Crystal & Symmetry & System & Theory & Remark & Result & measured \\
\hline
NbIrCo & P63/mmc & at 4 GPa & DFT-r2SCAN & - & min. optical phonon freq. at Γ (imag. as negative) 115.2 cm-1 & - \\
Cu$_2$HgGeTe$_2$SSe & No. 8 & - & DFT-PBEsol & - & formation energy from the elements -0.2 eV atom⁻¹ & - \\
cubic double perovskite strontium aluminum niobate & - & (110) in-plane biaxial strain of +1% & MACE-MPA-0 (machine-learned potential) & - & strain energy 2.491 meV/atom; average in-plane stress (tensile positive) 3.218 GPa & - \\
Cs$_2$Pd$_3$Se$_4$ & No. 69 & - & DFT-PBEsol & - & atomic volume 28 Å^3/atom & - \\
TiRu$_2$AgAl$_2$ & No. 65 & - & DFT-PBEsol & - & formation energy from the elements -0.5 eV atom⁻¹ & - \\
Ni$_2$Ga$_2$Sn & No. 164 & (0001) in-plane biaxial strain of -3% & r²SCAN-L & - & atomic volume 15 Å^3/atom & - \\
SrCa$_2$NSb & No. 123 & - & DFT-r2SCAN & - & hole eff. mass (directional harmonic avg.) 0.216 m_0 & - \\
BaPdTe & No. 216 & - & WC & - & calculated minimum direct band gap 0.511 eV & - \\
Zr3SSe3Te2 & P3m1 & - & HSE06+D3(BJ) & - & atomic volume 25 Å^3/atom & - \\
KAgZn$_3$O$_4$ & No. 8 & (010) in-plane biaxial strain of +1.6% & DFT-HSE06 & - & calculated VBM–CBM gap 1.7 eV & - \\
RhAl$_3$ & No. 223 & - & MS-B86bl & doubtful: it includes the strain energy of another functional's geometry & ΔE relative to P63/mmc 28.35 meV/atom & - \\
MgO & Fm-3m & - & DFT-r2SCAN & without LO-TO splitting & highest optical phonon frequency at Γ 399 cm-1 & highest zone-centre phonon 396 cm⁻¹ (rocksalt, single crystal, 300 K, infrared spectroscopic ellipsometry) \\